With DFT (PBE), we obtain for trigonal HfO₆SnZr in P3m1 an average volume per atom of 11.1 Å³/atom.
With PET-OMat-S (machine-learned potential), we obtain for orthorhombic CoCu₂Se₄Sn in Fmm2 an average volume per atom of 23.2 Å³/atom. When CoCu2Se4Sn (I-42m) is measured, the volume is 22.72 Å³/atom (diffraction).
Calculations on orthorhombic GaInPSb in Pmm2 ((100) plane strained biaxially by +2.4%) with DFT (PBEsol) yield an average volume per atom of 27.7 Å³/atom.
Calculations on rhombohedral C₅Si₄Sn in R3m ((112̄0) plane strained biaxially by +2.4%) with GFN1-xTB (tight binding) yield an average volume per atom of 12.1 Å³/atom.